According to optB88-vdW, Ba2HfMoO6 (Fm-3m, no. 225) has a density of states within about 0.4 eV of the Fermi energy of 0.431 states/eV per atom, a spin polarisation of the electronic states near the Fermi level of 28.78 % and a largest atomic spin magnetic moment of 0.648 μB.

According to mTASK, a sheet of Si2Se (Cmcm) (3 layers) has a calculated lowest direct band-gap energy E_dir of 0.775 eV.

At the TM level, Ni3Sn (P63/mmc, no. 194) shows a density of states within about 0.4 eV of the Fermi energy of 0.848 states/eV per atom.

According to DFT (r2SCAN), Ga-site Mg in a sheet of InGaSSe (on 1 of 9 sublattice sites) has a conduction band minimum below the vacuum level of 5.23 eV.

At the DFT-PBEsol level, BaTb2PdO5 (P4/mbm, no. 127) shows a unit-cell edge length a of 6.505 Å and a cell parameter along the c axis of 5.837 Å. In the lab, it shows a = 6.575, c = 5.856 Å (diffraction).

According to MS0, a (100) slab of cesium tetrabromogallate (Pnma, no. 62) (18.2 Å slab) has a conduction band minimum below the vacuum level of 2.70 eV.

At the PET-MAD-S 1.6 (machine-learned potential) level, a neutral In self-interstitial in Mg12PtIn3 (P4/mmm, no. 123) (pure-element reservoirs, 32-atom supercell) shows a defect formation energy of 1.11 eV.

According to PBEsol+DMFT, a (110) slab of HfZrMoIr (F-43m, no. 216) (6.9 Å slab) has a long-time d-shell moment in the paramagnet (maximum over sites) of 0.540 μB, a largest instantaneous d-shell moment m_inst of 1.874 μB and a quasi-particle mass in units of the bare band mass of 1.202.

At the DFT (LDA) level, As substituting for Sb (site 4 of 6) in In5AlSb6 (P3m1) (1 in 18) (remark: doubtful: it includes the strain energy of another functional's geometry) shows a substitutional energy of -0.07 eV.

According to DFT (LDA), a (11-20) slab of InSn (P-6m2, no. 187) (19.4 Å slab) has a calculated energy gap of 0.00 eV. In the lab, bulk InSn (phase not stated) shows a band gap of 0 eV (a metal, no gap).

At the DFT (r2SCAN) level, a neutral Ti vacancy (site 2 of 3) in Ti6TaAlC4 (P-6m2) (48-atom cell) shows an average outward relaxation of the first-neighbor shell around the defect of 0.047 Å and a maximum host-atom displacement of 0.111 Å.

At the hybrid DFT (HSE06) level, a (100) slab of Ir2CoZn (I-4m2, no. 119) (9.2 Å slab) shows a magnetic moment per atom of 0.49 μB per atom.

At the PET-OMat-S (machine-learned potential) level, Ba3SrTiCoO8 (Amm2, no. 38) shows a volume of 15.0 Å3/atom.

At the DFT (r2SCAN) level, Cu substituting for Cr in TiCr2 (Fd-3m) (1 in 16) shows a substitutional energy of 0.72 eV.

According to r²SCAN+D3(BJ)-ATM, NbW2Mo3 (Cmmm, no. 65) has a volume of 16.0 Å3/atom.

At the hybrid DFT (HSE06) level, a (101) slab of CoNi4 (I4/m, no. 87) (8.8 Å slab) shows a magnetic moment per atom of 1.12 μB per atom.